Calculations on trigonal trimagnesium diantimonide (at 1 GPa) with PET-OMAD-S (machine-learned potential) yield a volume of 25.2 Å^3/atom. Measurements on Mg3Sb2 (P-3m1) at ambient pressure find a volume of 26.18 Å³/atom (diffraction). Calculations on C15 ScAl2 in Fd-3m with DFT-PBEsol yield a volume of 17.8 Å^3/atom. Calculations on marcasite-type RuAs2 in Pnnm with DFT-r2SCAN yield a volume of 16.9 Å^3/atom. In the lab, RuAs2 (Pnnm) shows a volume of 16.61 Å³/atom (diffraction). With DFT (LDA), we obtain for In in I4/mmm a volume of 24.5 Å^3/atom. As measured, it has a volume of 26.02 Å³/atom (diffraction). With DFT-PBE, we obtain for cubic aluminium phosphide (+1.5% (001) biaxial strain) a volume of 21.2 Å^3/atom. With RPBE, we obtain for rock-salt niobium(IV) carbide (at 1.5 GPa) a volume of 11.3 Å^3/atom. Experimentally, NbC (Fm-3m) at ambient pressure has a volume of 11.16 Å³/atom (diffraction). With GFN1-xTB (tight binding), we obtain for B3N2As in I-4m2 (uniaxially strained by -1% along [100]) a volume of 8.2 Å^3/atom. Calculations on matlockite (PbFCl) with PET-OMAD-S (machine-learned potential) yield a volume of 19.9 Å^3/atom. Measurements on it find a volume of 20.31 Å³/atom (diffraction). Calculations on rock-salt strontium sulphide with DFT-r2SCAN yield a volume of 27.7 Å^3/atom. In experiments on SrS (Fm-3m), the volume is 27.14 Å³/atom (diffraction). With PET-OMAD-S (machine-learned potential), we obtain for LaRh2Si2 in I4/mmm a volume of 17.1 Å^3/atom. Calculations on C15 HfNi2 in Fd-3m with DFT-PBE yield a volume of 13.9 Å^3/atom. Experiment gives it a volume of 13.72 Å³/atom (diffraction). Calculations on WMoCSi in P3m1 with DFT-r2SCAN yield a volume of 12.5 Å^3/atom.